DFT results

triclinic CuAgCdSiSe₂Te₂ in P1 by PET-MAD-S 1.6 (machine-learned potential) → lowest Γ-point phonon frequency excluding acoustic modes (imaginary reported as negative) 36.87 cm-1
hexagonal ScInS₂ in P6₃/mmc, -0.5% (101̄0) biaxial strain by PET-OMAD-S (machine-learned potential) → strain energy 0.391 meV atom⁻¹, direction-averaged in-plane stress σip (positive for tension) -0.579 GPa
orthorhombic Ti₅Zn₃ in Cmmm by PBEsol → Debye temperature ΘD from the average sound velocity 402.9 K
hexagonal indium(II) sulfide in P6₃/mmc, at 4 gigapascals by LDA → direction-averaged hole mass mh (harmonic mean) 0.357 m₀
rhombohedral C₃H₁₂AlN in R3m by HSE06+D3(BJ) → volume per atom 9.3 Å3/atom
tetragonal Ta₂Au₃ in I4/mmm by SCAN (remark: doubtful: it includes the strain energy of another functional's geometry) → ΔEf -0.18 eV atom⁻¹
tetragonal TiPd₂Co in P4/mmm by MS2 → net magnetization 0.21 Bohr magnetons per atom
tetragonal YZrGe in P4/nmm by optB88-vdW (remark: doubtful: it includes the strain energy of another functional's geometry) → ΔEf -0.72 eV atom⁻¹
Si2H7NS in Cc, -0.75% biaxial strain in the (001) plane by HSE06 (remark: doubtful: the cells may differ in a second way, such as a distortion that only some of them made, so their differences needn't come from the stated change) → theoretical band-gap energy 3.99 eV
TiRh3 in Pm-3m, +3.6% biaxial strain in the (110) plane, other dimensions held by r2SCAN (remark: doubtful: the k-mesh, or the interpolation on it, may be too coarse) → D(E) averaged from about 0.2 eV below to about 0.2 eV above EF 0.973 states/eV per atom
Sr2Cu2ZrSe5 in C2/m, +1.5% uniaxial strain along [010] by GW (G0W0@r2SCAN) → theoretical minimum direct band gap 0.784 eV
tetragonal Au₂InSn in P4/mmm by PBEsol → ΔEf -0.07 eV atom⁻¹
TiRhCu2 in I4/mmm, +3% uniaxial strain along [100] by LDA (VWN) → theoretical band-gap energy 0.00 eV
orthorhombic Li₂InBS₄ in Fmm2 by HSE06 → theoretical band-gap energy 2.86 eV
trigonal Li₃AgLu₄Se₈ in P3̄m1 by r2SCAN → C33 89.53 GPa, C44 16.80 GPa, Poisson's ratio (Voigt–Reuss–Hill average) 0.272, polycrystalline P-wave velocity 3.575 km/s, S-wave velocity of the polycrystalline material 2.002 km/s, Debye temperature ΘD from the average sound velocity 234.4 K
Ge9Sn in I-4, +1.6% biaxial strain in the (001) plane by PBEsol+SOC → D(E) averaged from about 0.2 eV below to about 0.2 eV above EF 0.023 states/eV per atom
hexagonal WCu₃Al₂ in P6₃/mmc by EAM (force field) (remark: doubtful: it relaxed to a cell whose proportions differ from the given one's by over 8%) → volume per atom 14.4 Å3/atom
monoclinic C₁₂H₁₂S₄ in P2₁/c by r2SCAN+D3(BJ) → volume per atom 10.0 Å3/atom [observed: volume 10.66 Å³/atom (296 K, diffraction)]
trigonal In₂CF₂ in P3̄m1 by PBEsol → C44 61.21 GPa, Poisson's ratio (Voigt–Reuss–Hill average) 0.322, polycrystalline P-wave velocity 4.951 km/s, S-wave velocity of the polycrystalline material 2.538 km/s, Debye temperature ΘD from the average sound velocity 359.0 K
monoclinic CoPtNi₆Si₈ in Pm by LDA (remark: doubtful: it includes the strain energy of another functional's geometry) → ΔEf -0.62 eV atom⁻¹
Si9C7 in R3m by r2SCAN+rVV10 (remark: doubtful) → D(E) averaged from about 0.4 eV below to about 0.4 eV above EF 0.208 states/eV per atom
triclinic Li₂Ba₇Cd₂P₁₂O₄₀ in P1̄ by PBEsol → Voigt–Reuss–Hill shear modulus 23.14 GPa, aggregate Young's modulus Y (VRH) 57.99 GPa, Poisson's ratio (Voigt–Reuss–Hill average) 0.253, polycrystalline P-wave velocity 4.129 km/s, S-wave velocity of the polycrystalline material 2.374 km/s
trigonal Co₂Cu₇ in P3̄1m by LDA → ΔEf 0.08 eV atom⁻¹
tetragonal Ca₄PSe₂Cl in I4/mmm by SCAN+rVV10 → ΔEf -2.12 eV atom⁻¹